We ran PBEsol on the (10-10) surface of Y3PtZn3Si2 (P-62m) (17.6 Å film) and found that its surface energy is 1.54 J/m². When a (10-10)-oriented surface of Ag5Al (P-62m) (film 4.3 angstroms in thickness) is calculated with PBEsol, the surface energy is 1.19 J/m². When a substitutional Ni impurity at the Pt site (Ni_Pt) (next to 5 Ag and 3 Pt) in Ag5Pt5Sr2 (Pmmm) (substitution level 1/10) is calculated with PBEsol, the density of states within about 0.4 eV of the Fermi level is 0.453 states/eV per atom. When a (100)-oriented surface of AuBaSc (P4/nmm) (film 7.2 angstroms in thickness) is calculated with r2SCAN+D3(BJ)-ATM, the work function is 2.55 eV. When HfO4Zn2 (Pbam) is calculated with r²SCAN, the lattice constant a is 5.228 Å, the lattice constant b is 9.629 Å, the lattice constant c is 3.246 Å, the density is 7.586 g/cm³, the mean distance to the nearest neighbour is 1.962 Å and the shortest distance between two atoms is 1.934 Å. When a (001)-oriented surface of Fe4Si2Zr (P4_2/mnm) (film 9.2 angstroms in thickness) is calculated with HSE06 (remark: doubtful: it includes the strain energy of another functional's geometry), the surface energy is 1.98 J/m². We ran r²SCAN on Mn2Ni3Si (P6_3/mmc) and found that its density of states within about 0.4 eV of the Fermi level is 0.466 states/eV per atom, its spin polarisation near the Fermi level is -9.87 % and its largest spin moment on one atom is 3.942 μB. We ran HSE06 on Pb substituting for Sb in BaAgSbSe3 (P21/m) (1 in 4) (remark: doubtful: it includes the strain energy of another functional's geometry) and found that its substitution energy is -0.15 eV. When Zr3Rh2PdAl3 (P-62m) is calculated with r²SCAN, the volume is 17.3 Å³ per atom. When a neutral Sb vacancy (V_Sb) (site 3 of 3) in Al3GaIn2Sb6 (P1) (36-atom cell, chemical potentials of the pure elements) is calculated with PET-OMAD-S (machine-learned potential), the formation energy is 2.65 eV. When Pt5Rh4Zn (P4/mmm) is calculated with PBEsol, the formation energy is -0.11 eV per atom. We ran TM on monoclinic HfO2 (P21/c) (remark: doubtful: it includes the strain energy of another functional's geometry) and found that its formation energy is -3.66 eV per atom. Measurements on it find a formation enthalpy of -1145 kJ/mol (298 K, Barin thermochemical tables). We ran mBEEF on PtSeO3 (P21/m) and found that its hole mass (harmonic mean over directions) is 2.274 m_e. When Ni4Au3In3 (P2/m) is calculated with MACE-MPA-0 (machine-learned potential), the formation energy is -0.08 eV per atom. When the neutral Nb self-interstitial (Nb_i) in C2InNb4Ni (P-6m2) (32 atoms/cell) is calculated with PBEsol, the density of states within about 0.4 eV of the Fermi level is 0.536 states/eV per atom. When a (100)-oriented surface of AlAu2BaGa (P4/nmm) (film 6.9 angstroms in thickness) is calculated with HISS, the calculated band gap is 0.00 eV. We ran r²SCAN on Y substituting for Bi in rhombohedral Bi (R-3m) (1 in 32) (remark: doubtful) and found that its density of states within about 0.4 eV of the Fermi level is 0.176 states/eV per atom. When Bi2Br2MgMnS4 (C2/m) is calculated with r²SCAN (remark: not the ground state), the formation energy is -1.02 eV per atom. When AuBBa2Pd6 (R-3m) is calculated with HSE06, the density of states within about 0.4 eV of the Fermi level is 0.199 states/eV per atom. We ran vdW-DF2 on a two-dimensional crystal of MnSe4Ti (C2/m) (thickness 1 layer) and found that its net magnetic moment is 0.47 μB per atom. When a neutral Y vacancy (V_Y) in In2N4ScY (I4/mmm) (32 atoms/cell) is calculated with r²SCAN, the mean outward shift of the defect site's first shell of neighbours is 0.095 Å and the largest shift of a host atom is 0.124 Å. We ran PBEsol on the (110) surface of V2Cr2GaSe8 (Imm2) (5.0 Å film) and found that its net magnetic moment is 0.39 μB per atom. We ran r2SCAN+rVV10 on Tl2TeCl2Br4 (C2/m) and found that its formation energy is -0.94 eV per atom. When I4LiY (P2/m) is calculated with LDA, the volume is 34.1 Å³ per atom.